Simulation summary

CeSn3 [Pm-3m] by r2SCANh → K0 62 GPa; vs observed: bulk modulus 55 GPa
K2Mg(CO3)2 [R-3m] by revTPSS → isotropic shear modulus 26.4 GPa, isotropic Young's modulus 67.6 GPa, isotropic transverse contraction ratio 0.281, C11 158 GPa, C12 47.7 GPa, C13 21.5 GPa
chalcopyrite-type zinc germanium phosphide by HSEsol (remark: of the electrons alone, at long wavelengths) → refractive index 3.12, optical birefringence 0.0310; vs observed: refractive index 3.1 (chalcopyrite, mid-infrared), size of the birefringence 0.039 (single crystal, positive uniaxial)
C15 Co₂Ta by revPBE → magnetization M 0.24 Bohr magnetons per atom
BaY2ZnO5 [Pnma] by DFT-LDA → a 12.126 angstrom, lattice constant b 5.616 angstrom, cell parameter along the c axis 6.949 angstrom; vs observed: a = 12.324, b = 5.706, c = 7.068 Å (diffraction, on the paper's own axes)
BaTe₄O₉ [#15] by GGA-PBE → ion-clamped dielectric constant 4.31
orthorhombic Fe₂CuS₃ by LAK → cell volume per atom 19.7 Å^3/atom; vs observed: volume 18.68 Å³/atom (diffraction)
chalcopyrite cadmium germanium arsenide by r2SCAN+rVV10 → formation energy -0.13 eV atom⁻¹; vs observed: formation enthalpy -64.8 kJ/mol
antimony arsenide [#160] by GGA-PBE → formation energy -0.01 eV atom⁻¹
phenakite (beryllium silicate) by HSE → calculated direct gap Eg^dir 7.96 eV; vs observed: band gap 8.5 eV (single crystal, 300 K, estimate from VUV reflection and luminescence excitation spectra)
cubic Laves phase Ir₂La by vdW-DF3-opt2 → a 7.686 angstrom; vs observed: a = 7.688 Å (C15 Cu2Mg type)
CuP2 [P21/c] by rev-vdW-DF2 → a 5.791 angstrom, lattice constant b 4.820 angstrom, cell parameter along the c axis 7.523 angstrom, beta 112.62 degrees; vs observed: a = 5.8, b = 4.806, c = 7.526 Å (X-ray diffraction, on the paper's own axes)
Ti2Ag [I4/mmm] by r2SCAN+rVV10 → formation energy -0.04 eV atom⁻¹; vs observed: formation enthalpy -6.901 kJ/mol (powder, direct synthesis calorimetry)
rock-salt lanthanum monosulfide [#225] by r²SCAN (remark: the same as without the splitting, since it is a metal in r²SCAN) → maximum phonon frequency at Γ with the non-analytical term correction 258 cm^-1
chalcopyrite AgFeSe2 [I-42d] by r2SCAN0 → spin magnetic moment μS on the iron atom 3.86 μB
zirconium dodecaboride [#225] by vdW-DF3-opt2 → isotropic shear modulus 207 GPa, isotropic Young's modulus 481 GPa, isotropic transverse contraction ratio 0.161, C11 440 GPa, C12 135 GPa, C13 135 GPa; vs observed: C11 443 GPa (low-temperature measurement), C12 129 GPa (low-temperature measurement)